Computed values

[r2SCAN+U] Ca2 Fe1 Mo1 O6 [No. 14]: minimum of the donor d character at the valence band edge and the acceptor d character at the conduction band edge = 58 %
[PBE] CsCl-type FeSi: formation energy per atom = -0.5 eV/atom; vs experiment: FeSi (P213): formation enthalpy -78.8 kJ/mol, or -0.408 eV/atom (298.15 K)
[r2SCAN with spin-orbit coupling] CuZn2AlSe4 [I-4]: r2SCAN VBM valley splitting = 0.000 meV
[HSE06] LiZn2AlTe4 [I-42m]: computed bandgap energy = 2.6 eV
[r2SCAN] C1 Ge3 V5 [No. 193]: mean atomic volume = 13 Å³ per atom
[HSE06+D3] Se2 Zr1 [No. 164]: computed minimum vertical gap between the valence and conduction bands = 1.55 eV, theoretical density = 5.80 g cm⁻³, energy relative to competing phases = -86 meV atom⁻¹; vs experiment: smallest direct gap 1.61 eV, density 5.48 g/cm³ (hexagonal)
[r2SCAN+U] Mn2 Ni1 O6 Re1 [No. 146]: formation energy per atom = -1.7 eV/atom
[r2SCAN] BaFeN2 [Cmce], no spin: formation energy per atom = -0.5 eV/atom